First-principles data

At the LAK level, LiO3Br [R3m] shows a directional harmonic mean hole mass ⟨1/mh*⟩⁻¹ of 1.043 m_0.
At the MS2 level, LiScS2 [R-3m] (2 GPa) shows a directional harmonic mean hole mass ⟨1/mh*⟩⁻¹ of 0.621 m_0.
At the RPBE+D3 level, MgZn2O3 [I-4m2] shows a directional harmonic mean hole mass ⟨1/mh*⟩⁻¹ of 0.716 m_0.
At the DFT (PBEsol) level, Na4MgZn3As4 [I-42m] shows a directional harmonic mean hole mass ⟨1/mh*⟩⁻¹ of 0.143 m_0, a Hill-averaged shear modulus GH of 23.89 GPa, a Young's modulus E in the Hill approximation of 60.02 GPa, a highest Γ-point phonon frequency of the simulation cell of 294.0 cm⁻¹, an enthalpy of mixing ΔH_mix from the P4/nmm end members NaMgAs and NaZnAs of -1.745 meV atom⁻¹ and a Poisson's ratio (Hill) of 0.256.
According to DFT-LDA, rutile tin dioxide [P42/mnm] (-2.4% equibiaxial strain in (001)) has a directional harmonic mean hole mass ⟨1/mh*⟩⁻¹ of 1.397 m_0, an E_strained − E_unstrained of 14.02 meV atom⁻¹ and a mean in-plane stress (negative in compression) of -8.248 GPa.
According to DFT (PBEsol), Ca3NSb [Pm-3m] (ε_[001] = -1.6%, uniaxial) (remark: doubtful: the gap is so narrow that the bands may be inverted) has a directional harmonic mean hole mass ⟨1/mh*⟩⁻¹ of 0.139 m_0.
According to DFT (PBEsol), YScGaN3 [P3m1] has a directional harmonic mean hole mass ⟨1/mh*⟩⁻¹ of 0.629 m_0.
According to r2SCAN meta-GGA, zinc blende beryllium sulfide (ε_[111] = +1.6%, uniaxial) has a directional harmonic mean hole mass ⟨1/mh*⟩⁻¹ of 0.477 m_0, an E_strained − E_unstrained of 2.224 meV atom⁻¹ and a σ (uniaxial, tension positive) of 3.101 GPa.
At the DFT-LDA level, zinc blende cadmium telluride (4 GPa) shows a directional harmonic mean hole mass ⟨1/mh*⟩⁻¹ of 0.153 m_0. In the lab, CdTe (zincblende, F-43m) at ambient pressure shows a hole mass of 0.66 m_e (77 K).
At the DFT (PBEsol) level, ordered Sc0.75Al0.25N [I4/mmm] (-1% equibiaxial strain in (001)) (remark: doubtful: the gap is so narrow that the bands may be inverted) shows a directional harmonic mean hole mass ⟨1/mh*⟩⁻¹ of 0.298 m_0.
According to r2SCAN meta-GGA, InAl2SbAs2 [I-4m2] has a directional harmonic mean hole mass ⟨1/mh*⟩⁻¹ of 0.178 m_0.
According to DFT (PBEsol), half-Heusler TiNiSn [F-43m] has a directional harmonic mean hole mass ⟨1/mh*⟩⁻¹ of 0.924 m_0, a Hill-averaged shear modulus GH of 74.02 GPa, a Young's modulus E in the Hill approximation of 188.3 GPa, a C11 of 243.5 GPa, a C12 of 84.90 GPa and a C44 of 70.68 GPa. In experiments on it, the shear modulus is 67.5 GPa (half-Heusler, isotropic polycrystal, printed as c44, RUS) and the Young's modulus is 171.6 GPa.
According to DFT-LDA, B1 strontium selenide has a directional harmonic mean hole mass ⟨1/mh*⟩⁻¹ of 0.387 m_0, a Hill-averaged shear modulus GH of 31.55 GPa, a Young's modulus E in the Hill approximation of 78.28 GPa, a C11 of 120.3 GPa and a C12 of 15.23 GPa.
According to DFT (PBE), wurtzite ZnS [P63mc] (at 5 GPa) has a directional harmonic mean hole mass ⟨1/mh*⟩⁻¹ of 0.448 m_0. Experiment gives ZnS (P63mc) at ambient pressure a hole mass of 0.49 m_e (in the basal plane, top).
At the SCAN level, B1 lead selenide (+4.5% uniaxial deformation along [001], cell otherwise fixed) shows a directional harmonic mean hole mass ⟨1/mh*⟩⁻¹ of 0.140 m_0, an E_strained − E_unstrained of 20.34 meV atom⁻¹ and a σ (uniaxial, tension positive) of 4.513 GPa. As measured, unstrained PbSe (Fm-3m) has a hole mass of 0.34 m_e (300 K).
According to PBEsol+D3, zinc blende aluminum phosphide [F-43m] (6 GPa) has a directional harmonic mean hole mass ⟨1/mh*⟩⁻¹ of 0.359 m_0.
At the DFT (PBE) level, CuAu-ordered GaAlN2 [P-4m2] (+1.6% biaxial strain in the (001) plane) shows a directional harmonic mean hole mass ⟨1/mh*⟩⁻¹ of 0.531 m_0.
At the TPSS level, boron nitride [F-43m] (ε_[110] = +2.4%, uniaxial) shows a directional harmonic mean hole mass ⟨1/mh*⟩⁻¹ of 0.552 m_0, an E_strained − E_unstrained of 8.740 meV atom⁻¹ and a σ (uniaxial, tension positive) of 19.64 GPa.
According to DFT-LDA, wurtzite aluminum antimonide has a directional harmonic mean hole mass ⟨1/mh*⟩⁻¹ of 0.199 m_0. Experimentally, AlSb (F-43m) has a hole mass of 0.4 m_e (mean value).
According to WC, CaBe2Sb2 [P-3m1] (remark: doubtful: the gap is so narrow that the bands may be inverted) has a directional harmonic mean hole mass ⟨1/mh*⟩⁻¹ of 0.178 m_0.
According to DFT (PBEsol), potassium tetrabromopalladate(II) [P4/mmm] (ε_[001] = +3%, uniaxial) (remark: doubtful) has a directional harmonic mean hole mass ⟨1/mh*⟩⁻¹ of 3.503 m_0.
According to r2SCAN meta-GGA, NaNCO [R3m] ((0001) plane strained biaxially by +1.5%, remaining dimensions unchanged) has a directional harmonic mean hole mass ⟨1/mh*⟩⁻¹ of 2.422 m_0, an E_strained − E_unstrained of 0.707 meV atom⁻¹ and a mean in-plane stress (negative in compression) of 0.802 GPa.
According to r2SCAN meta-GGA, stishovite (silica) [P42/mnm] (2 GPa) has a directional harmonic mean hole mass ⟨1/mh*⟩⁻¹ of 1.229 m_0.
According to DFT-LDA, TiSiC2 [P3m1] (ε_[11-20] = +0.75%, uniaxial) (remark: doubtful: the k-points may have missed a band edge, or a crossing of bands) has a directional harmonic mean hole mass ⟨1/mh*⟩⁻¹ of 0.365 m_0.
According to PBE+D3(BJ), cubic BAs [F-43m] (+3% uniaxial strain along [111]) has a directional harmonic mean hole mass ⟨1/mh*⟩⁻¹ of 0.241 m_0, an E_strained − E_unstrained of 12.13 meV atom⁻¹ and a σ (uniaxial, tension positive) of 9.388 GPa.
According to LAK, potassium tetrabromoplatinate(II) [P4/mmm] (-2% equibiaxial strain in (001)) (remark: doubtful) has a directional harmonic mean hole mass ⟨1/mh*⟩⁻¹ of 3.306 m_0.
At the DFT (PBEsol) level, antifluorite potassium telluride (ε_[001] = -1%, uniaxial) (remark: doubtful) shows a directional harmonic mean hole mass ⟨1/mh*⟩⁻¹ of 2.396 m_0.
According to GLLB-SC, cesium bismuthide [Fm-3m] has a directional harmonic mean hole mass ⟨1/mh*⟩⁻¹ of 0.920 m_0.
According to DFT (PBEsol), boron subphosphide [R-3m] ((0001) plane strained biaxially by +2.4%, remaining dimensions unchanged) (remark: doubtful) has a directional harmonic mean hole mass ⟨1/mh*⟩⁻¹ of 0.700 m_0.
At the DFT (PBEsol) level, rock salt cesium fluoride [Fm-3m] (6 GPa) shows a directional harmonic mean hole mass ⟨1/mh*⟩⁻¹ of 1.399 m_0.
According to r2SCAN meta-GGA, Na3As-type lithium phosphide (+2% equibiaxial strain in (11-20)) has a directional harmonic mean hole mass ⟨1/mh*⟩⁻¹ of 0.600 m_0, an E_strained − E_unstrained of 3.501 meV atom⁻¹ and a mean in-plane stress (negative in compression) of 1.858 GPa.
According to GLLB-SC, ordered CdS0.5Se0.5 [P-4m2] (+2% uniaxial deformation along [001], cell otherwise fixed) has a directional harmonic mean hole mass ⟨1/mh*⟩⁻¹ of 0.314 m_0.